DFT results

We ran GGA-PBEsol on the (001) surface of HfTiSi (space group Cmcm) (8.6 Å film) and found that its calculated band gap is 0.00 eV.
When Sn2Sc2Te5 (space group Cm) is calculated with GGA-PBEsol, the calculated band gap is 0.51 eV.
We ran r²SCAN on Al2In2BP5 (space group Cm) and found that its calculated band gap is 1.04 eV.
When HfO2 (P21/c) is measured, the band gap is 5.7 eV (monoclinic). We ran r²SCAN on monoclinic HfO2 (space group P21/c) and found that its calculated band gap is 4.53 eV.
When ZnTe (F-43m) is measured, the band gap is 2.26 eV. We ran HSE06@PBE on ZnTe (space group F-43m) and found that its calculated band gap is 1.93 eV.
We ran GGA-PBE on the (010) surface of HfTi2 (space group C2/m) (9.2 Å thick layer) and found that its calculated band gap is 0.00 eV.
When ZrTe2O8 (space group P-3m1) is calculated with HSE, the calculated band gap is 4.36 eV.
We ran r²SCAN on PbBiFeZrO6 (space group Imm2) and found that its calculated band gap is 1.67 eV.
We ran HSE on a slab cut parallel to the (001) plane of HfPdSi (approximately 11 Å thick, with Pb on the outermost Si sites) and found that its calculated band gap is 0.00 eV.
We ran GLLB-SC on ordered GeS0.5Te0.5 (space group Pmn21) and found that its calculated band gap is 0.67 eV.
When a slab cut parallel to the (001) plane of TiO2 (titanium(IV) oxide) (approximately 9 Å thick, with S on the outermost O sites) is calculated with HSE, the calculated band gap is 3.18 eV.
When the (010) surface of ordered ZnS0.5Se0.5 (space group Pmc21) (13.7 Å thick layer) is calculated with LDA, the calculated band gap is 1.87 eV.
When the (0001) surface of D019 Fe3Ga (4.1 Å thick layer) is calculated with GGA-PBE, the calculated band gap is 0.00 eV.
We ran r²SCAN on cubic Rb3Bi and found that its calculated band gap is 0.55 eV.
When the (0001) surface of β-trigermanium tetranitride (space group P63/m) (6.2 Å thick layer) is calculated with HSE06@PBE, the calculated band gap is 2.40 eV.
When W2Ti2S5Te3 (space group Cm) is calculated with PBE+D3(BJ), the calculated band gap is 0.00 eV.